Calculated properties

compound, space group, theory, cell volume per atom [Å³/atom], measured
orthorhombic Ga₆Ca₂SiGe, Amm2, GGA-PBEsol, 19.8, -
LuOI, P4/nmm, HSE06+D3(BJ), 21.7, "volume 22.80 Å³/atom (293 K, diffraction)"